Simulation summary

Within vdW-DF, rock-salt CaTe (space group Fm-3m) ((111) biaxial strain, ε_∥ = -3%, ε_⊥ = 0) is found to have a calculated band gap of 1.74 eV. In the lab, unstrained CaTe (Fm-3m) shows an optical gap of 4.1 eV.

hexagonal CuBr (space group P63mc) was studied in r2SCAN0, where its calculated band gap equals 3.22 eV. In experiments on CuBr (F-43m), the band gap is 3.08 eV (direct).

Within HSE06 hybrid DFT, hexagonal CuInO2 (space group P63/mmc) (in the CuGaO2 lattice) is found to have a calculated band gap of 2.42 eV.

Within rev-vdW-DF2, TiH2 (space group P42/mnm) is found to have a calculated band gap of 0.00 eV. In the lab, TiH2 (Fm-3m) shows a band gap of 0 eV (metallic, no gap).

Within GW (G0W0 from PBEsol), Li2ZrN2 (space group P-3m1) (-1% uniaxial strain along [11-20]) is found to have a calculated band gap of 2.58 eV.

Within HSE06 hybrid DFT, zinc-blende BP (space group F-43m) (at 8 GPa) is found to have a calculated band gap of 2.01 eV. In experiments on BP (F-43m) at ambient pressure, the band gap is 2.0 eV (298 K).

Within r2SCAN meta-GGA, zinc-blende AlAs (space group F-43m) (in the GaAs lattice) is found to have a calculated band gap of 1.80 eV. Experiment gives unstrained AlAs (F-43m) a band gap of 2.15 eV (300 K).

rock-salt ScSe (space group Fm-3m) (+0.75% uniaxial strain along [110]) was studied in DFT (PBE), where its calculated band gap equals 0.00 eV.